{"compound": "ordered K2Sn0.5Si0.5O3", "space_group": "No. 11", "method": "HSE06@PBE", "calculated bandgap energy [eV]": 4.40}
{"compound": "rock-salt AgCl", "space_group": "Fm-3m", "method": "HSE06@PBE", "calculated bandgap energy [eV]": 2.35, "experiment": "band gap = 3.25 eV (4.2 K, optical absorption)"}
{"compound": "Al-Ti compound Al2Ti", "space_group": "No. 225", "system": "(111) surface, 17.8 Å film", "method": "PBE", "calculated bandgap energy [eV]": 0.00}
{"compound": "ordered Hf0.5Zr0.5", "system": "(11-20)-oriented film, about 10 Å thick", "method": "PBE", "calculated bandgap energy [eV]": 0.00}
{"compound": "CdZnGeO4", "space_group": "No. 51", "method": "PBEsol", "calculated bandgap energy [eV]": 0.60}
{"compound": "ordered MoS1.5Se0.5", "space_group": "No. 8", "system": "freestanding sheet, 4 layers", "method": "HSE06@PBE", "calculated bandgap energy [eV]": 0.84, "experiment": "MoS1.5Se0.5 (alloy, P63/mmc): optical gap = 1.79 eV (1 layer, photoluminescence)"}
{"compound": "alpha-Ga2O3(0001)", "system": "9.0 Å film", "method": "PBEsol", "calculated bandgap energy [eV]": 2.90, "experiment": "bulk Ga2O3 (α, corundum, R-3c): band gap = 5.1 eV"}
{"compound": "ordered Mg0.5Zn0.5O", "space_group": "No. 123", "method": "HSE06", "calculated bandgap energy [eV]": 3.22, "experiment": "Mg0.5Zn0.5O (alloy): band gap = 4.5 eV (film)"}
{"compound": "r-BN", "system": "freestanding sheet, 3 layers", "method": "HSE06", "calculated bandgap energy [eV]": 5.55, "experiment": "BN (R3m): optical gap = 6.15 eV (film, 1 layer, 4 K, deep-UV reflectance contrast)"}
{"compound": "ordered AlP0.2As0.6Sb0.2(11-20)", "space_group": "No. 160", "system": "4.0 Å film", "method": "HSE06", "calculated bandgap energy [eV]": 2.64}
{"compound": "magnesium zinc oxide MgZn5O6", "space_group": "No. 157", "method": "PBE+D3", "calculated bandgap energy [eV]": 1.15}
{"compound": "titanium tin sulfide TiSnS4", "space_group": "No. 74", "system": "(110) surface, 7.5 Å film", "method": "PBE", "calculated bandgap energy [eV]": 0.64}
{"compound": "ordered Mg0.5Zn0.5Al2Se4", "space_group": "No. 216", "method": "HSE06", "calculated bandgap energy [eV]": 2.56}
{"compound": "ScGe2SbS5", "space_group": "No. 156", "system": "freestanding sheet, 1 layer", "method": "r²SCAN", "remark": "doubtful", "calculated bandgap energy [eV]": 0.97}
{"compound": "ordered SrSe0.75S0.25", "space_group": "No. 221", "method": "HSE03", "calculated bandgap energy [eV]": 2.95}
{"compound": "niobium vanadium nitride NbVN2", "space_group": "No. 156", "system": "(11-20) surface, 9.2 Å film", "method": "PBEsol", "calculated bandgap energy [eV]": 0.00}
{"compound": "thortveitite-type In2Si2O7(110)", "system": "15.6 Å film", "method": "HSE06@PBE", "calculated bandgap energy [eV]": 4.20}
{"compound": "ordered In0.2Al0.8Sb(11-20)", "space_group": "No. 160", "system": "4.4 Å film", "method": "LDA", "calculated bandgap energy [eV]": 1.36}
{"compound": "fcc Rh(111)", "system": "10.9 Å film", "method": "rSCAN", "calculated bandgap energy [eV]": 0.00, "experiment": "bulk Rh (Fm-3m): band gap = 0 eV (a metal, no gap)"}
{"compound": "ordered Cd0.5Hg1.5PbS1.5Se1.5", "space_group": "No. 157", "method": "WC", "calculated bandgap energy [eV]": 0.00}
{"compound": "rock-salt CdO(110)", "system": "6.7 Å film", "method": "PBE+D3", "calculated bandgap energy [eV]": 0.00, "experiment": "CdO (Fm-3m): optical gap = 2.29 eV (polycrystal, direct, Burstein-shifted, electron concentration 0.9 to 1.6e20 cm-3, photocurrent quantum yield spectra)"}
{"compound": "NbW", "space_group": "P21/m", "system": "(001) surface, 15.9 Å film", "method": "PBE", "calculated bandgap energy [eV]": 0.00}
{"compound": "1T-TiSe2", "system": "freestanding sheet, 4 layers", "method": "optB88-vdW", "calculated bandgap energy [eV]": 0.00, "experiment": "TiSe2 (normal phase, 2 trilayers, P-3m1): band gap = 0.05 eV (few layers, film, 2 layers, 300 K, ARPES lineshape fitting)"}
{"compound": "TiNiCu", "space_group": "I4mm", "system": "(110) surface, 8.9 Å film", "method": "PBEsol", "calculated bandgap energy [eV]": 0.00}
{"compound": "lithium magnesium nitride LiMgN", "system": "(101)-oriented film, about 12 Å thick, with Cu for the outermost Li", "method": "PBE", "calculated bandgap energy [eV]": 1.25}
{"compound": "corundum-type In2O3", "space_group": "No. 167", "method": "LDA", "calculated bandgap energy [eV]": 1.09, "experiment": "band gap = 3.0 eV (corundum type, approximate)"}
{"compound": "indium gallium nitride InGa2N3", "space_group": "No. 8", "system": "(010) surface, 5.0 Å film", "method": "HSE06@PBE", "calculated bandgap energy [eV]": 1.53}
{"compound": "cubic BaZrO3", "space_group": "No. 221", "method": "HSE06@PBE", "calculated bandgap energy [eV]": 5.10, "experiment": "band gap = 5.33 eV (cubic perovskite)"}
{"compound": "ordered Cd0.5Zn0.5S(11-20)", "space_group": "No. 160", "system": "3.9 Å film", "method": "HSE06@PBE", "calculated bandgap energy [eV]": 3.44}
{"compound": "Ti2GaAl", "space_group": "Pmmm", "system": "(110) surface, 11.6 Å film", "method": "vdW-DF-cx", "calculated bandgap energy [eV]": 0.00}
{"compound": "PbBr2", "space_group": "P3m1", "system": "sheet, 1 layer", "method": "rVV10", "calculated bandgap energy [eV]": 2.68, "experiment": "bulk PbBr2 (Pnma): optical gap = 3.97 eV (8 K, polarized reflectance)"}
{"compound": "ordered Hf0.5Ti0.5O2", "space_group": "No. 113", "method": "PBE", "calculated bandgap energy [eV]": 2.29, "experiment": "Hf0.5Ti0.5O2 (orthorhombic, Pbcn): optical gap = 3.42 eV (film, annealed, indirect allowed transition, XPS Hf:Ti 0.38:0.62, optical absorption)"}